Calculated properties

With r2SCAN, we obtain for ScMnO4 (space group I4_1/a) a magnetic moment of 0.00 Bohr magnetons per atom.

Calculations on LiAsSe2 (space group R-3) with r2SCAN yield a V/N of 24.2 A^3/atom. When LiAsSe2 (Cc) is measured, the volume is 21.74 Å³/atom (100 K, diffraction).

Calculations on Ga7Ni9 (space group I4/mmm) with r2SCAN yield a V/N of 11.8 A^3/atom.

With HSE06, we obtain for Li2Fe4O7 (space group P21) a theoretical VBM–CBM gap of 3.49 eV.

Calculations on SrMgMn2O6 (space group Pmn21) with r2SCAN+U yield a theoretical lowest direct bandgap of 1.29 eV.

Calculations on NiRb2Sb2 (space group Cmcm) with HSE06 yield a theoretical lowest direct bandgap of 1.44 eV.

With HSE06, we obtain for NbTaBaO6 (space group P-6c2) a theoretical lowest direct bandgap of 5.32 eV.

With r2SCAN, we obtain for TiBaO3 (space group P4_1) a G of 54 GPa and an E-modulus of 140 GPa. Experimentally, TiBaO3 (P4mm) has a Young's modulus of 110 GPa (ceramic, poled). Experimentally, TiBaO3 (tetragonal, P4mm) has a shear modulus of 67 GPa (polycrystal, 293 K, isotropic average from single-crystal data).

With r2SCAN+rVV10, we obtain for V2ThCdO8 (space group I-4m2) a V/N of 13.8 A^3/atom.

With PBE, we obtain for Os3P (space group P6_3/mmc) a V/N of 14.0 A^3/atom.

Calculations on Al3LiCs2F12 (space group R-3m) with r2SCAN0 yield a magnetic moment of 0.00 Bohr magnetons per atom.

Calculations on LiNaS (space group P4/nmm) with r2SCAN yield a ΔE_f of -1.40 eV per atom.